Computed values

trigonal SnPb2S2Te (P-3m1); WC; formation enthalpy -0.4 eV per atom
Cd2SrAs2 (P-3m1); SOGGA; formation enthalpy -0.6 eV per atom
monoclinic Mg2C3 (magnesium carbide) (C2/m), ε_biax = +1.5% in the (100) plane; r2SCAN+rVV10; energy difference ΔE with respect to the unstrained lattice 2.050 meV/atom; mean biaxial stress (tension positive) 2.099 GPa
tetragonal Zn-Ti-Mo compound ZnTi2Mo (P4/mmm); vdW-DF3-opt2; formation enthalpy -0.2 eV per atom
PdTe2 (P-3m1), -2% uniaxial strain along [11-20]; rev-vdW-DF2; V/N 26 Å^3/atom; vs experiment: unstrained PdTe2 (P-3m1): volume = 23.90 Å³/atom (113 K, diffraction)
YPdP (P63/mmc), +3% biaxial strain in the (0001) plane; DFT (r2SCAN); strain along the (0001) plane normal -2.799 %
cubic Li-Y-Au-In compound LiYAuIn (F-43m), at the lattice parameters of LiYAuAl; DFT (r2SCAN); computed lowest direct band-gap energy E_dir 1.266 eV
tetragonal YBaSe2F (P4/mmm); PET-MAD-S 1.6+D3(BJ) (machine-learned potential); C44 18.95 GPa; Hill-averaged Poisson ratio 0.263; polycrystalline longitudinal elastic wave velocity vl 4.562 km/s; polycrystalline transverse sound velocity 2.588 km/s; elastic-constant Debye temperature TD 285.6 K
orthorhombic Na2HgCl4 (sodium mercury chloride) (Cmmm); DFT (PBEsol); V/N 25 Å^3/atom
monoclinic Zn2HgBeMg2S6 (C2); DFT (r2SCAN); CBM effective mass 0.25 m_e
rhombohedral Cs3Rb2AgSb2 (cesium rubidium silver antimonide) (R-3m); N12 (remark: doubtful: it includes the strain energy of another functional's geometry); formation enthalpy -0.2 eV per atom
B19 PdTi, ε_biax = +1.2% in the (100) plane; DFT (r2SCAN); maximum first-shell bond length around palladium 2.919 angstrom; strain along the (100) plane normal -1.194 %
tetragonal CdGeSe2 (P4/mmm); DFT (PBEsol); computed VBM–CBM gap 0.0 eV
monoclinic PbSnSi2O8 (P2/m); PET-OMAD-S+D3(BJ) (machine-learned potential) (remark: without LO-TO splitting); highest-frequency Γ mode without LO–TO splitting 885 cm-1
tetragonal Mg-Cu-Ga compound MgCu2Ga (P4/mmm), [100], [001] shear strain component = +1.2%; HISS; N(E) within ~0.2 eV of EF 0.220 states/eV per atom; average Fermi velocity 12.36 10⁵ m/s; energy difference ΔE with respect to the unstrained lattice 0.377 meV/atom; shear stress 0.772 GPa
L12 AlNi3, ε_biax = +1.6% in the (001) plane; EAM (force field) (remark: without LO-TO splitting); highest-frequency Γ mode without LO–TO splitting 379 cm-1
rhombohedral ZrHfCO (R3m); DFT (PBEsol); V/N 12 Å^3/atom
TlGa2Al3As6 (P3m1); GFN1-xTB (tight binding); V/N 24 Å^3/atom
rhombohedral Ga2O3 (gallium oxide) (R-3); DFT-LDA; V/N 10 Å^3/atom; vs experiment: Ga2O3 (C2/m): volume = 10.44 Å³/atom (273 K, diffraction)
rhombohedral CaGeF6 (R-3); PET-MAD-S 1.6 (machine-learned potential); arithmetic mean of the Voigt and Reuss shear moduli 17.69 GPa; E_VRH 36.94 GPa; C11 34.98 GPa; C12 -13.39 GPa; C13 14.09 GPa; C33 49.40 GPa
V2Pd5Rh (I4/mmm); WC; magnetic moment per atom 0.2 μB per atom
NiWO4 (P2/c), +3% biaxial strain in the (100) plane; hybrid DFT (HSE06) (remark: not the ground state); wavenumber of the lowest-lying optical phonon at the Brillouin zone centre (negative if imaginary) 82.64 cm-1
tetragonal In-Ti-Pt compound InTiPt6 (P4/mmm); SevenNet-0 (machine-learned potential); V/N 16 Å^3/atom
tetragonal Ti-Cu-Ga compound Ti4CuGa (I422); DFT-LDA (remark: doubtful: it includes the strain energy of another functional's geometry); formation enthalpy -0.1 eV per atom
tetragonal ordered Ga0.5Al0.5N (P4/mmm), ε_biax = -2% in the (100) plane; DFT (r2SCAN); V/N 9 Å^3/atom
V4LiCuC2 (P-6m2); SOGGA11; computed VBM–CBM gap 0.0 eV
trigonal Sc-Hf-Ir compound Sc2HfIr2 (P-3m1); HSEsol; V/N 19 Å^3/atom
rhombohedral Na2RbRhCl6 (sodium rubidium rhodium chloride) (R3); DD-r2SCANH; computed lowest direct band-gap energy E_dir 5.569 eV
hexagonal CaSrNCl (P6_3mc); DFT (r2SCAN); wavenumber of the lowest-lying optical phonon at the Brillouin zone centre (negative if imaginary) 50.83 cm-1; average electronic part of the relative permittivity 4.290; orientationally averaged refractive index in the long-wavelength limit 2.071; birefringence n∥ − n⊥ relative to the optic axis -0.093
monoclinic ordered MgSiP0.5SbAs0.5 (C2); DFT-LDA; formation enthalpy -0.2 eV per atom
rhombohedral ordered In0.25Ga0.75As0.25P0.75 (R3m); HSE12; V/N 22 Å^3/atom
monoclinic Zr2VN3 (zirconium vanadium nitride) (C2/m); HISS; computed VBM–CBM gap 0.0 eV